First-principles data

| crystal | space group | case | method | remark | result | observed |
|---|---|---|---|---|---|---|
| RbKAgNbO4 | I-4 | - | HSE06 | - | volume 20.5 Å³ per atom | - |
| YIn3 | P63/mmc | - | MS0 | - | volume 24.4 Å³ per atom | YIn3 (Pm-3m): volume = 24.33 Å³/atom (diffraction) |
| pyrite-type ruthenium(IV) sulfide | - | P = 3 GPa | PBEsol | without LO-TO splitting | highest zone-center phonon frequency 447 cm⁻¹ | - |
| rhombohedral rhenium triboride (ReB3) | R-3m | - | PBEsol | - | density of states within about 0.2 eV of the Fermi level 0.336 states/eV per atom | - |
| rhombohedral SrLa2HfO6 | R3 | - | HISS | - | lowest optical phonon at the zone centre (negative if imaginary) 112.1 cm⁻¹ | - |
| tetragonal ordered Mg0.25Cd0.25Hg0.5Te | P-42m | - | vdW-DF3-opt2 | without LO-TO splitting | highest zone-center phonon frequency 242 cm⁻¹ | - |
| orthorhombic ruthenium monoboride (RuB) | Immm | - | LDA | doubtful: it includes the strain energy of another functional's geometry | formation energy -0.31 eV per atom | - |
| BeGeN2 | I-42d | -0.8% biaxial strain in the (100) plane | r2SCAN | - | volume 9.1 Å³ per atom | - |
| trigonal TiWSSe3 | P3m1 | - | rVV10 | - | density of states within about 0.2 eV of the Fermi level 0.365 states/eV per atom; shear modulus (Hill average) 28.16 GPa; Young's modulus (Hill average) 69.53 GPa; elastic constant C11 126.6 GPa; elastic constant C12 21.77 GPa; elastic constant C13 20.32 GPa | - |
| Ti4GeC2S | P-6m2 | - | HSEsol | - | theoretical band gap 0.00 eV | - |
| rhombohedral LaAuPd2 | R3m | - | HSE06 | - | lowest optical phonon at the zone centre (negative if imaginary) 32.73 cm⁻¹ | - |
| trigonal LiGaSbH | P3m1 | - | PBEsol | - | theoretical smallest direct gap 1.345 eV | - |
| Ga5P2As3 | C2 | - | GFN1-xTB (tight binding) | - | bulk modulus 61 GPa | - |
| orthorhombic WMoIrPt | Pmmm | - | PBEsol | - | transverse speed of sound in a polycrystal 3.216 km/s; elastic Debye temperature 433.5 K | - |
| TlNaCdSnS4 | I-4 | - | PBEsol | - | theoretical smallest direct gap 2.348 eV | - |
| Zn2ScNO2 | Cmc21 | - | PBEsol | - | volume 12.3 Å³ per atom | - |
| monoclinic magnesium wolframate (MgWO4) | C2/c | - | LDA | - | theoretical band gap 3.70 eV | MgWO4 (wolframite, monoclinic, P2/c): band gap = 4.06 eV |
| hexagonal CsIrSe2 | P63/mmc | - | HSE06 | - | elastic constant C13 33.46 GPa; elastic constant C33 79.75 GPa; elastic constant C44 28.56 GPa; Poisson's ratio (Hill average) 0.261; longitudinal speed of sound in a polycrystal 3.710 km/s; transverse speed of sound in a polycrystal 2.109 km/s | - |
| orthorhombic Ca2PtO4 | Pbam | - | PBEsol | - | formation energy -2.08 eV per atom | - |
| rhombohedral SrIrCuZn | R3m | - | PBEsol | - | volume 20.7 Å³ per atom | - |
| monoclinic SrOF | C2/m | - | PBEsol | - | lowest optical phonon at the zone centre (negative if imaginary) 92.61 cm⁻¹; mean electronic relative permittivity 2.679; long-wavelength refractive index (mean over directions) 1.637 | - |
| HfZrV10 | C2/m | -0.8% biaxial strain in the (001) plane | LDA | - | density of states within about 0.4 eV of the Fermi level 1.649 states/eV per atom | - |
| orthorhombic Sr2ZnO3 | Pnma | +1% biaxial strain parallel to (100) | MACE-MPA-0 (machine-learned potential) | - | volume 15.3 Å³ per atom | - |
| monoclinic ordered Cu2Si0.5Ge0.5S2Te | Cm | - | r2SCAN | - | mean electron effective mass 0.32 electron masses | - |